GW (G₀W₀@PBE) run on ordered In0.5Al0.5Sb (space group R3m), -3% [0001] uniaxial strain, lateral dimensions fixed finished: theoretical smallest direct gap = 0.961 eV
MACE-MPA-0 (machine-learned potential) run on Ta6AlSiC4 (space group P-6m2) (remark: without LO-TO splitting) finished: highest zone-center phonon = 579 cm-1
MACE-MPA-0 (machine-learned potential) run on Mg2TiGeO6 (space group R3) (remark: without LO-TO splitting) finished: highest zone-center phonon = 684 cm-1
rev-vdW-DF2 run on Mo3VS2Te6 (space group Pmm2), +3% biaxial strain in (010), no Poisson relaxation (remark: doubtful) finished: energy relative to the unstrained cell = 19.75 meV/atom
GGA-PBEsol run on ordered AlAs0.75Sb0.25 (space group R3m) (remark: without LO-TO splitting) finished: highest zone-center phonon = 375 cm-1
rev-vdW-DF2 run on InB7N8 (space group Cmm2) finished: theoretical band gap = 2.43 eV
PBE+D4 run on Al3P2As (space group P3m1) finished: theoretical band gap = 1.66 eV
GGA-PBE run on NiHgPb4 (space group I422) finished: density = 11.44 g/cm³, mean distance to the nearest neighbour = 3.031 Å, lattice constant a = 7.538 Å, lattice constant c = 5.558 Å, mean distance from the Ni site to its 10 nearest neighbours = 3.081 Å
PET-MAD-S 1.6 (machine-learned potential) run on rock-salt SiC (space group Fm-3m), +3% biaxial strain in the (001) plane, other dimensions held (remark: without LO-TO splitting) finished: highest zone-center phonon = 429 cm-1 [expt.: unstrained SiC (3-layer polytype, F-43m): highest zone-centre phonon 795 cm⁻¹ (Raman)]
MACE-MPA-0 (machine-learned potential) run on In6GeS (space group P-6m2) finished: volume = 31.0 Å³/atom
GGA-PBEsol run on Sc3TiN4 (space group Pm-3m), +1% uniaxial strain parallel to [111] finished: lattice constant a = 4.401 Å, density = 4.652 g/cm³, mean distance to the nearest neighbour = 2.200 Å, shortest distance from Sc to its first shell of neighbours = 2.200 Å, longest distance from Sc to its first shell of neighbours = 2.200 Å, mean transverse strain = -0.188 %
RPBE run on AgCrO2 (space group C2/m), at the lattice parameters of NaCrO2 (remark: doubtful) finished: electron effective mass = 0.43 m_e
GGA-PBEsol run on ScTaO4 (space group Cmmm), biaxially strained by -2% in the (100) plane finished: volume = 11.4 Å³/atom
DFT-LDA run on CuGaS2 (space group P3m1) finished: formation energy = -0.64 eV/atom
PBE+D4 run on ordered In0.5Ga0.5S (space group P-6m2) finished: hole mass (harmonic mean over directions) = 0.311 m_e, shear modulus (Hill average) = 21.46 GPa, Young's modulus (Hill average) = 53.91 GPa, elastic constant C11 = 93.03 GPa, elastic constant C12 = 28.51 GPa
WC run on PbCuPF (space group P4/mmm) finished: elastic constant C13 = 34.67 GPa, elastic constant C33 = 315.3 GPa, elastic constant C44 = 17.56 GPa, Poisson's ratio (Hill average) = 0.299, longitudinal speed of sound in a polycrystal = 3.897 km/s, transverse speed of sound in a polycrystal = 2.085 km/s
MACE-MPA-0 (machine-learned potential) run on HfZr2CN2 (space group I4mm) (remark: without LO-TO splitting) finished: highest zone-center phonon = 512 cm-1
PBEsol+D3(BJ) run on ordered In0.5Ga0.5S0.5Se0.5 (space group R3m), biaxially strained by +0.8% in the (0001) plane finished: theoretical band gap = 0.52 eV
GFN1-xTB (tight binding) run on ordered W0.5Mo0.5SSe (space group P-6m2) finished: bulk modulus = 54 GPa
GGA-PBEsol run on ZnSiN2 (space group R3m) (remark: doubtful) finished: formation energy = -0.58 eV/atom
SevenNet-l3i5 (machine-learned potential) run on ordered LuGa0.5Al0.5O3 (space group Cm) finished: volume = 12.0 Å³/atom
GGA-PBE run on buetschliite (K2CaC2O6) finished: lattice constant a = 5.444 Å, lattice constant c = 18.57 Å, density = 2.490 g/cm³, mean distance to the nearest neighbour = 1.680 Å, shortest distance from Ca to its first shell of neighbours = 2.344 Å, longest distance from Ca to its first shell of neighbours = 2.344 Å [expt.: a = 5.382, c = 18.156 Å (bütschliite), density 2.61 g/cm³ (buetschliite)]
WC run on Zr2NbSnTe8 (space group P2/m) finished: volume = 29.6 Å³/atom
rSCAN run on MnBi2Te4, isolated sheet, strained +6% along both in-plane axes finished: largest spin moment on one atom = 4.380 μB
MACE-MPA-0 (machine-learned potential) run on Ta2W3N5 (space group Cm) finished: volume = 10.3 Å³/atom
GGA-PBEsol run on CdBe2N2 (space group P-3m1) finished: bulk modulus = 187 GPa
GGA-PBEsol run on Tl3Al (space group P4/mmm) (remark: doubtful) finished: mean Fermi velocity = 8.419 10⁵ m/s
PET-MAD-S 1.6 (machine-learned potential) run on NaAgBr2 (space group P4/mmm) finished: shear modulus (Hill average) = 13.40 GPa, Young's modulus (Hill average) = 35.64 GPa, elastic constant C11 = 51.23 GPa, elastic constant C12 = 31.87 GPa, elastic constant C13 = 21.35 GPa, elastic constant C33 = 63.15 GPa
RPBE run on Hf2ZrC2N (space group P3m1) finished: density of states within about 0.2 eV of the Fermi level = 0.168 states/eV per atom
GGA-PBE run on B2 IrAl (space group Pm-3m) (remark: doubtful: the smearing may have much effect on the result) finished: shear modulus (Hill average) = 90.95 GPa, Young's modulus (Hill average) = 241.3 GPa, elastic constant C11 = 305.4 GPa, elastic constant C12 = 194.5 GPa, Poisson's ratio (Hill average) = 0.326, longitudinal speed of sound in a polycrystal = 5.157 km/s
vdW-DF-C09 run on HgCuAs (space group P4/nmm), at 1.5 GPa finished: volume = 17.6 Å³/atom
GGA-PBEsol run on CuGaSe2 (space group P4/mmm), -3% uniaxial strain parallel to [001] finished: volume = 17.4 Å³/atom [expt.: unstrained CuGaSe2 (I-42d): volume 21.76 Å³/atom (293 K, diffraction)]